MoWS4 (C2/m), -0.5% biaxial strain in the (100) plane
functional: PBE+D3(BJ)
atomic volume: 17.2 Å³/atom

CuCsF2 (R-3m, rhombohedral)
functional: PET-MAD-S 1.6 (machine-learned potential)
atomic volume: 17.0 Å³/atom

NbTaLi2O6 (R3, rhombohedral), biaxially strained by -1.5% in the (0001) plane
functional: MACE-MPA-0 (machine-learned potential)
atomic volume: 10.7 Å³/atom

ordered Zr0.5Hf0.5C (Pmmn, orthorhombic)
functional: MACE-MPA-0 (machine-learned potential)
atomic volume: 12.9 Å³/atom

GaInPSb (Pmm2, orthorhombic), biaxially strained by +1% in the (001) plane
functional: PBEsol
atomic volume: 27.1 Å³/atom

AlBN2 (P-6m2, hexagonal)
functional: optB88-vdW
atomic volume: 11.3 Å³/atom

Ga3AlN4 (Amm2)
functional: MACE-MPA-0 (machine-learned potential)
atomic volume: 11.4 Å³/atom

AlGa2SbAs2 (Imm2, orthorhombic)
functional: PBE+D4
atomic volume: 24.9 Å³/atom

Ga5As4Sb (Cm)
functional: PET-OMat-S (machine-learned potential)
atomic volume: 25.0 Å³/atom

10H-ZnS, biaxially strained by +1.6% in the (0001) plane
functional: r²SCAN
atomic volume: 20.0 Å³/atom
measured: unstrained ZnS (10-layer polytype, P63mc): volume = 19.76 Å³/atom (diffraction)

Ga4Tl4SSe7 (Pm, monoclinic), biaxially strained by +2% in the (001) plane
functional: vdW-DF-C09
atomic volume: 28.1 Å³/atom

ordered CdSe0.75Te0.25 (P3m1, trigonal)
functional: Stillinger-Weber (force field)
atomic volume: 29.2 Å³/atom

IrRu (R-3m, rhombohedral)
functional: MACE-MPA-0 (machine-learned potential)
atomic volume: 14.2 Å³/atom

SnIBr (P4/nmm)
functional: PBE
atomic volume: 36.7 Å³/atom

ScHO2 (Cmc21), at 4 GPa
functional: LDA
atomic volume: 9.4 Å³/atom

ordered Mg0.5Zn0.5O (P4/mmm, tetragonal)
functional: LDA
atomic volume: 9.4 Å³/atom

ordered Si0.5Ge0.5O2 (P-421m, tetragonal)
functional: PBE
atomic volume: 8.9 Å³/atom

Ru2CaBaO6 (Imm2, orthorhombic)
functional: MACE-MPA-0 (machine-learned potential)
atomic volume: 12.7 Å³/atom

LiNbO3 (C2/m)
functional: MACE-MPA-0 (machine-learned potential)
atomic volume: 12.7 Å³/atom
measured: LiNbO3 (R3c): volume = 10.55 Å³/atom (diffraction)

CoP (P-6m2)
functional: LDA
atomic volume: 11.4 Å³/atom
measured: CoP (Pnma): volume = 11.66 Å³/atom (diffraction)

Nb2Hf3Ti2C7 (Imm2, orthorhombic), biaxially strained by +0.75% in the (001) plane
functional: PBEsol
atomic volume: 11.3 Å³/atom

Sn3Zn3Pt10 (Amm2, orthorhombic)
functional: SevenNet-0 (machine-learned potential)
atomic volume: 16.5 Å³/atom

isoferroplatinum (Pt3Fe)
functional: PBEsol
remark: not the ground state
atomic volume: 14.3 Å³/atom
measured: volume = 14.42 Å³/atom (diffraction)

Al8Cu3Pt (C222, orthorhombic)
functional: EAM (force field)
atomic volume: 16.0 Å³/atom

full-Heusler Ni2MnSb
functional: SevenNet-0 (machine-learned potential)
atomic volume: 13.8 Å³/atom
measured: volume = 13.50 Å³/atom (diffraction)

α-Si3N4, biaxially strained by -1.5% in the (11-20) plane
functional: PET-OMAD-S (machine-learned potential)
atomic volume: 10.3 Å³/atom
measured: unstrained Si3N4 (P31c): volume = 10.49 Å³/atom (diffraction)

Ga5ScN6 (Cm, monoclinic)
functional: PBE
atomic volume: 12.2 Å³/atom

WMoN2 (Imm2), +0.8% biaxial strain in the (010) plane
functional: r²SCAN
atomic volume: 10.2 Å³/atom

VMnO3 (R-3, rhombohedral), at p = 6 GPa
functional: PET-OMat-S (machine-learned potential)
atomic volume: 10.7 Å³/atom

ordered Sn0.75Si0.25O2 (Cmmm, orthorhombic)
functional: PBE
atomic volume: 11.3 Å³/atom

Sn3Au (I4/mmm, tetragonal)
functional: PBEsol
atomic volume: 23.6 Å³/atom

ordered Ga0.875Al0.125P (P3m1, trigonal)
functional: PET-OMat-S (machine-learned potential)
atomic volume: 20.9 Å³/atom